DFT results

| crystal | space group | system | method | remark | cell volume per atom [Å³ per atom] | lab value |
|---|---|---|---|---|---|---|
| SrNbP2O8 | C2/m | - | WC | - | 13.4 | - |
| FrPtF6 | R-3m, #166 | (0001)-plane biaxial strain: +2% | HSE03 | doubtful: the cell isn't fully relaxed | 21.1 | - |
| Ru3TiAl2 | P-3m1, #164 | - | r2SCAN meta-GGA | - | 13.7 | - |
| ZnCd3Te4 | P3m1, #156 | - | PET-OMAD-S+D3(BJ) (machine-learned potential) | - | 31.4 | - |
| SrPdRuGe2 | I-4m2, #119 | - | GGA-PBEsol | - | 18.8 | - |
| Rb2TlInO4 | P2/m, #10 | - | r2SCAN meta-GGA | - | 16.2 | - |
| CdGeBr4 | C2/m, #12 | - | rVV10 | - | 29.7 | - |
| RuNiIr | I4mm, #107 | - | TM | - | 12.8 | - |
| Ag2ZnGa2 | P-3m1 | - | HSE12s | - | 18.5 | - |
| V2RhPt | P4/mmm, #123 | - | GAM | - | 14.0 | - |
| TaIr2In | Fm-3m, #225 | - | DFT-LDA | - | 16.0 | - |
| AlBNP | P3m1 | -1% uniaxial strain along [1-100] | SCAN | - | 11.3 | - |
| NaLiCdTiO4 | I-4, #82 | (001)-plane biaxial strain: -1.5% | GGA-PBEsol | - | 13.2 | - |
| Sr2Mg2SiGe | P4mm, #99 | uniaxial [110] strain of -0.75% | r2SCAN meta-GGA | - | 25.9 | - |
| Li2AgBiBr6 | R3 | - | PET-MAD-S 1.6+D3(BJ) (machine-learned potential) | - | 26.5 | - |
| antimony sulfide bromide (SbSBr) | C2/m, #12 | pressurized to 8 GPa | rVV10 | - | 23.2 | SbSBr (Pnma) at ambient pressure: volume 26.01 Å³/atom (diffraction) |